Formula, Symmetry, Case, Theory, Remark, Result, observed
CdSnCl4, C2/m, "sheet, 2 layers", DFT-LDA, -, energy of cleavage 0.2 J m-2, -
GaAl5As4Sb2, "P1, No. 1", -, DFT (PBEsol), -, cell parameter a 4.131 Å; b-axis lattice constant 7.150 Å; c-axis lattice parameter 10.92 Å, -
Sc2InN3, "Immm, No. 71", -, DFT-LDA, doubtful: it includes the strain energy of another functional's geometry, mixing enthalpy with respect to Fm-3m ScN and Fm-3m InN 47.06 meV/atom, -
Mg2SnSiAs4, C2, under -3% of biaxial strain in the (110) plane, mBJ, -, computed largest spacing between adjacent energy levels near the Fermi level 1.798 eV; computed ε(lowest unoccupied) − ε(highest occupied) 1.798 eV, -
zinc blende GaSb (110), "F-43m, No. 216", slab thickness = 4.4 Å, PBE+rVV10L, -, "computed direct gap Eg,dir 1.247 eV", "bulk GaSb (cubic, F-43m): band gap 0.72 eV (300 K)"
BiSb3Se2Te4, "Cm, No. 8", "sheet, 2-layer stack", PBE+D3(BJ), -, ionisation energy 4.8 eV, -
chalcopyrite MgSiP2, "I-42d, No. 122", -, GW (G0W0 from PBE), -, computed VBM–CBM gap 2.0 eV, "band gap 2.34 eV (chalcopyrite, UV-vis-NIR transmittance)"
Y2O3, "R-3c, No. 167", "neutral Li at an interstitial site, 30-atom supercell, Y-rich conditions", r2SCAN meta-GGA, -, formation energy 2.0 eV, -
ordered InSe0.5S0.5, "R3m, No. 160", "sheet, 3-layer stack", PBE+D3(BJ), doubtful, ionisation energy 5.9 eV, -
MnPS3, "C2/m, No. 12", "Cd substitutional on Mn, on 1 of 6 sublattice sites", rev-vdW-DF2, -, total spin magnetic moment of the cell 5 μB; largest atomic spin magnetic moment 4.181 μB, -
TiSiO4, "C2, No. 5", "Ga substitutional on Si, on 1 of 6 sublattice sites", DFT (PBEsol), -, energy of substitution 5.7 eV, -
WO2, "R3m, No. 160", "sheet, 1-layer", PBE+D3(BJ), -, energy of cleavage 0.5 J m-2, -